Computed values

GGA-PBEsol run on D022 NbAl3 [I4/mmm] finished: lowest ω_opt(Γ) (< 0 if imaginary) = 174.4 1/cm
DFT-LDA run on Bi₂Sb₂SeTe₅ [#8] finished: formation enthalpy = -0.10 eV/atom
HSE06@PBE run on sodium bromide (NaBr) [#221] finished: calculated E_gap = 3.96 eV [measured: NaBr (NaCl structure, Fm-3m): band gap 7.5 eV (approximate value)]
GGA-PBEsol run on cryolite-type Na3YF6 [P21/c] finished: conduction-band effective mass = 0.58 m_0
rev-vdW-DF2 run on ZnGeN₂ [#187] finished: formation enthalpy = 0.63 eV/atom
r2SCAN meta-GGA run on PbFI, sheet, -0.75% biaxial strain in its plane finished: IP = 6.84 eV
GGA-PBEsol run on aluminum vanadium carbide (AlVC₂) [#156] finished: net spin moment = 0.02 μ_B/atom
rSCAN run on tungsten molybdenum nitride (WMoN₂) [#164], +4.5% shear strain between [0001] and [1-100] finished: calculated E_gap = 0.00 eV
GGA-PBEsol run on Sr2CeWS6 [P4/mmm] finished: calculated E_gap = 0.00 eV
r2SCAN meta-GGA run on magnesium zinc oxide (MgZnO₂) [#164], -1.2% uniaxial strain along [11-20] finished: calculated E_gap = 2.61 eV [measured: Mg0.5Zn0.5O (alloy): band gap 4.5 eV (film)]
r2SCAN meta-GGA run on Co-Ni compound Co₂Ni [#8], +2% uniaxial strain along [001] finished: atomic volume = 10.7 Å³ per atom
GGA-PBE run on ZnSO4 [Pnma] finished: atomic volume = 12.0 Å³ per atom [measured: volume 11.55 Å³/atom (diffraction)]
HSEsol run on ReO3-type WO₃, +1.6% biaxial strain in the (110) plane finished: calculated minimum direct energy gap = 2.670 eV [measured: unstrained WO3 (P21/c): smallest direct gap 3.5 eV (direct optical gap, photoelectrochemical)]
PBE+D3 run on SrLa2Cu2O6 [I4/mmm] finished: calculated E_gap = 0.00 eV
mBJ run on Al2AsSb [R3m] finished: conduction-band effective mass = 0.15 m_0
DFT-LDA run on La-Cu-Al compound La₂CuAl [#123] (remark: doubtful: it includes the strain energy of another functional's geometry) finished: formation enthalpy = -0.17 eV/atom